With r²SCAN+rVV10, we obtain for AgAlSiTe4 in I-4, tetragonal a magnetic moment of 0.00 μ_B/atom.
Calculations on LiSi2As3 in Cc, monoclinic with r²SCAN+D4 yield a magnetic moment of 0.00 μ_B/atom.
With r²SCAN with the coupling to phonons, we obtain for AuTl2 in I4/mcm, tetragonal a γ (r2SCAN) of 4.71 mJ/(mol K²).
With r²SCAN+rVV10, we obtain for RaTaN2 in P4/nmm, tetragonal a density ρ of 10.20 g/cc, a cohesive energy per atom of 6.03 eV/atom and a N(E_F) of 0.394 per eV per atom.
With r2SCAN, we obtain for half-Heusler ThNiSn a cell volume per atom of 23.5 Å³/atom. Experimentally, it has a volume of 23.35 Å³/atom (diffraction).
Calculations on CaGaN in P4/nmm with r²SCAN+rVV10, for the best-conducting or the mean polarisation yield a photon energy for an interband contribution of 1 to the imaginary permittivity (light polarized along the best-conducting direction or polarization-averaged) of 0.49 eV.
With r²SCAN+rVV10, we obtain for NaPb2Sn in P4/mmm, tetragonal a cell volume per atom of 27.7 Å³/atom.
Calculations on K4HgSb2 in R-3m, rhombohedral with HSE06 yield a calculated energy gap of 1.42 eV.
With r²SCAN+rVV10, we obtain for Ba5CaC12O12N12 in P-1, triclinic a formation energy of -1.41 eV/atom.
Calculations on RbAgO in I4/mmm, tetragonal with HSE06 yield a calculated minimum vertical gap between the valence and conduction bands of 2.85 eV.
Calculations on KBeBO3 in C2/m with r2SCAN yield a density ρ of 2.46 g/cc, a formation energy ΔE_cp relative to the most competing phases of 35 meV per atom and a cohesive energy per atom of 5.83 eV/atom.
Calculations on MgTaN2 in I41/amd with r²SCAN, for the best-conducting or the mean polarisation yield a first plasmon energy E_p (best-conducting or mean polarisation) of 2.40 eV.
Calculations on LiHgCd2 in Cmcm, orthorhombic with PBEsol, quasi-harmonic to first order yield a PBEsol coefficient of linear thermal expansion (CLTE) at 300 K, averaged over the three axes of 29.9 ppm/K and a thermodynamic Gruneisen parameter γ_th from PBEsol at T = 300 K of 2.21.
Calculations on Ca2Cu2Br in P63/mmc (wavelength: 633, thickness: 10) with r²SCAN+rVV10, from the optical spectrum yield a plasma frequency ω_p of the free electrons of 4.17 eV.
Calculations on cesium borohydride in P4/nmm, tetragonal with r²SCAN+rVV10 yield a formation energy of -0.48 eV/atom. In the lab, CsBH4 (Fm-3m) shows a formation enthalpy of -264 kJ/mol, or -0.456 eV/atom (298 K).
With HSE06, we obtain for Cd2SnO4 in Pbam a calculated energy gap of 2.10 eV.
Calculations on KVW2O9 in Cmm2, orthorhombic with r2SCAN (remark: without LO-TO splitting) yield a highest Γ-point phonon frequency of 968 1/cm.
With r2SCAN, we obtain for cadmium germanium nitride in Pca21, orthorhombic a formation energy of -0.10 eV/atom.
Calculations on ZrBe2H in P-6m2, hexagonal with r2SCAN yield a density ρ of 4.47 g/cc, a formation energy ΔE_cp relative to the most competing phases of 81 meV per atom, a cohesive energy per atom of 4.22 eV/atom and a N(E_F) of 0.28 per eV per atom.
With r2SCAN, we obtain for VTcO6 in P1, triclinic a formation energy of -1.79 eV/atom.
Calculations on ScMgAu3 in I4mm with r2SCAN yield a line resistivity at 8 nm linewidth and 300 K (square cross-section, r2SCAN) of 20.1 μΩ·cm.
With r²SCAN+rVV10, we obtain for NdAuSb2 in P4/nmm, tetragonal a formation energy of -0.81 eV/atom.
Calculations on CsTh2S3 in P-3m1, trigonal with r2SCAN yield a magnetic moment of 0.00 μ_B/atom.
Calculations on CdZn2TeO6 in R3, rhombohedral with r2SCAN yield a highest hole effective mass in any crystal direction of 7.49 mₑ, a splitting between the top two valence bands at the VBM of 0.08 eV, a smallest vertical gap to the next band up among states near the conduction band edge of 3.66 eV, a minimum VB1–VB2 splitting over states near the VBM of 0.00 eV, a magnitude of the exchange splitting of the conduction band edge of 0.00 eV and an energy separation between the VBM and the opposite-spin valence band edge of 0.00 eV.